DFT results

PBEsol gives TaP (space group I4<sub>1</sub>md) ([110] axis strained uniaxially by -1.6%) a theoretical bandgap energy of 0.00 eV. Experimentally, unstrained TaP (I41md) has a band gap of 0 eV (metallic, no gap).

PBEsol+D3(BJ) gives Ag2P2O7 (space group C2/m) a theoretical bandgap energy of 0.00 eV.

AM05 predicts that IrRu3 (space group Pmmm) has a theoretical bandgap energy of 0.00 eV.

HISS gives Mn<sub>3</sub>Ir (space group Pm-3m) a theoretical bandgap energy of 0.00 eV. In the lab, Mn3Ir (L12 (AuCu3 type), Pm-3m) shows a band gap of 0 eV (metallic, no gap).

SCAN0 gives Au<sub>2</sub>SiS<sub>3</sub> (space group Cmc2<sub>1</sub>) a theoretical bandgap energy of 3.05 eV.

HSE06 gives ScLa<sub>2</sub>Y (space group I-4m2) a theoretical bandgap energy of 0.00 eV.

CAM-B3LYP predicts that Ba<sub>6</sub>ZrSe<sub>8</sub> (space group Fm-3m) has a theoretical bandgap energy of 5.51 eV.

HISS+SOC gives HfTaIn<sub>4</sub> (space group P4/mmm) ((001)-plane biaxial strain: -1%) a theoretical bandgap energy of 0.00 eV.